Computed values

According to PET-OMat-S (machine-learned potential), Mg$_2$SiSe$_6$S (space group R3) (remark: doubtful: it includes the strain energy of another functional's geometry) has an E$_f$ of -0.48 eV per atom.
According to DFT-PBEsol, WC-type MoN (space group P-6m2) has a lattice parameter a of 2.846 angstrom, a c of 2.827 angstrom, a ρ of 9.207 g cm⁻³, an average distance from each atom to its closest neighbor of 2.168 angstrom and a min. internuclear distance of 2.168 angstrom. As measured, it has a = 2.86, c = 2.804 Å (WC type). As measured, MoN (hexagonal) has a density of 9.2 g/cm³ (298 K).
At the DFT-PBE level, PtAuSn$_8$ (010) (space group C222) (t$_{film}$ = 17.6 Å) shows an average distance from each atom to its closest neighbor of 2.819 angstrom, a film thickness measured between the outermost atomic centers of 14.54 angstrom and a min. internuclear distance of 2.767 angstrom.
According to DFT-PBEsol, the (010) surface of W2GeSi3 (space group Amm2) (4.6 Å film) has a surface energy γ of 2.30 J m-2.
At the DFT-PBE level, ordered YSc$_{0.5}$In$_{0.5}$N$_2$ (space group R-3m) shows an E$_f$ of -1.24 eV per atom.
At the RPBE level, K$_2$ReI$_6$ (space group Fm-3m) shows a highest spin moment of any atom of 2.281 μB.
According to DFT-PBEsol, RbAuI2Br (space group P-1) has a cell volume per atom of 37.0 Å3/atom.
According to rev-vdW-DF2, a neutral vacant W site in ordered W$_{0.5}$Mo$_{0.5}$S$_{1.5}$Te$_{0.5}$ (space group P3m1) (supercell of 24 atoms) has an average outward displacement of the defect's nearest neighbors of -0.023 angstrom and a greatest distance moved by any host atom of 0.326 angstrom.
According to DFT-PBE, the (110) surface of PbSnO2 (space group Imma) (3.9 Å film) has an average distance from each atom to its closest neighbor of 2.145 angstrom, a film thickness measured between the outermost atomic centers of 2.103 angstrom and a min. internuclear distance of 2.094 angstrom.
At the DFT (r2SCAN) level, S substituting for Ge (next to 4 Ge) in Si5Ge4Sn (space group Imm2) (1 in 20) shows a computed maximum gap around the Fermi energy of 0.256 eV and a computed energy gap between occupied and unoccupied states of 0.000 eV.
According to mBJ, a Sb atom occupying a Ge lattice site in ordered Ge$_{1.5}$Si$_{1.5}$N$_4$ (space group R3) (substituted fraction x = 1/6) has a highest spin moment of any atom of 0.213 μB.
At the PBE+D3(BJ) level, a sheet of TaSTe (space group R3m) (5 layers) shows a cleavage energy of 0.65 J m-2.
At the DFT-PBEsol level, CoNi$_2$Cu$_2$ (110) (space group I4/mmm) (t$_{film}$ = 3.5 Å) shows a surface energy γ of 2.34 J m-2.
At the DFT-PBE level, a Sn atom occupying a Ga lattice site in CuGaTi$_2$O$_6$ (space group R3) (substituted fraction x = 1/4) shows a total spin magnetic moment of the cell of 0.997 μB and a highest spin moment of any atom of 0.191 μB.
According to DFT-PBE, RuNiAl$_3$ (100) (space group I4mm) (t$_{film}$ = 7.6 Å) has a mean density of states in a window of roughly ±0.2 eV centred on E$_F$ of 0.506 states/eV per atom.
At the DFT-PBE level, SiO$_2$ (010) (space group Pna2$_1$) (t$_{film}$ = 10.7 Å) shows a computed minimum direct band gap of 3.759 eV. When bulk SiO2 (P42/mnm) is measured, the optical gap is 8.75 eV (single crystal, 290 K, optical absorption threshold).
At the DFT-PBE level, RhCo$_2$Ni$_2$ (space group Immm) (remark: doubtful: it includes the strain energy of another functional's geometry) shows an excess enthalpy over a mechanical mixture of Immm RhCo$_4$ and Immm RhNi$_4$ of -6.308 meV per atom.
At the DFT-PBE level, beta-SiC (110) (6.2-Å-thick slab passivated with hydrogen) shows an excess energy per unit surface area vs. the bulk and free H$_2$ molecules of -0.082 J m-2.
At the DFT (r2SCAN) level, AlB2-type ZrB$_2$ (11-20) (t$_{film}$ = 6.3 Å) shows a work function φ of 3.96 eV. When ZrB2 (P6/mmm) is measured, the work function is 3.67 eV (extrapolated to 0 K; increases linearly with temperature, thermionic emission).
At the DFT (r2SCAN) level, ordered Zr$_{0.5}$Ti$_{0.5}$O$_2$ (space group P2$_1$) shows a min. internuclear distance of 1.878 angstrom.
According to DFT-PBE, Sn$_2$PbS$_3$ (10-10) (space group P-3m1) (t$_{film}$ = 3.6 Å) has a computed energy gap of 0.57 eV.
According to HSE06@PBE, the (100) surface of InGa2N3 (space group Cmc21) (9.9 Å film) has a computed minimum direct band gap of 2.349 eV.
According to DFT-PBEsol, LiH$_2$OCl (space group Cmcm) has a relative permittivity ε$_r$ (electronic contribution, averaged over directions) of 2.762 and an isotropically averaged refractive index n(λ → ∞) of 1.662. Experimentally, LiH2OCl (tetragonal, P42/nmc) has a refractive index of 1.63 (at 589 nm).
At the hybrid DFT (HSE06) level, CaMgSi (space group Pnma) shows a computed energy gap of 0.23 eV. In the lab, it shows a band gap of 0.26 eV (photoemission).
At the PBE+D3(BJ) level, a Cl atom occupying a S lattice site (site 1 of 3) in ordered ZrS$_{1.5}$Te$_{0.5}$ (space group P3m1) (+3% biaxial strain in the (0001) plane (indexed on the ordered cell), 1 in 12) shows a lattice parameter a of 3.702 angstrom, a c of 12.32 angstrom, an average nearest-neighbor distance at the 3-coordinate dopant site of 2.802 angstrom and a lattice volume change on a per-atom basis of 1.716 %.
At the revPBE level, body-centered cubic Mo (111) (t$_{film}$ = 4.6 Å) (remark: doubtful) shows a mean density of states in a window of roughly ±0.2 eV centred on E$_F$ of 0.708 states/eV per atom.
At the DFT (r2SCAN) level, a film, in (010) orientation, of CoPtSi$_2$ (≈12-Å-thick layer, indices in the ordered crystal's lattice basis) shows a mean density of states in a window of roughly ±0.2 eV centred on E$_F$ of 0.285 states/eV per atom.
At the DFT (r2SCAN) level, PdNiGeSi (space group P2$_1$) shows a mean density of states in a window of roughly ±0.4 eV centred on E$_F$ of 0.321 states/eV per atom.
According to DFT-PBEsol, a neutral vacant P site (next to 2 P) in ordered CdAs$_{0.5}$P$_{1.5}$ (space group C2) (24-atom host supercell, chemical potentials taken from the elemental phases) has an energy of formation of 1.89 eV.
According to PET-MAD-S 1.6 (machine-learned potential), CuInSe$_2$ (space group R3m) has an elastic constant C$_{44}$ of 13.22 GPa.
At the DFT-PBEsol level, CuAu-type NaBi (110) (t$_{film}$ = 12.2 Å) shows a mean density of states in a window of roughly ±0.2 eV centred on E$_F$ of 0.604 states/eV per atom.
At the LAK level, the (0001) surface of hexagonal Na3Bi (space group P63/mmc) (19.3 Å film) shows an ionisation energy of 2.83 eV.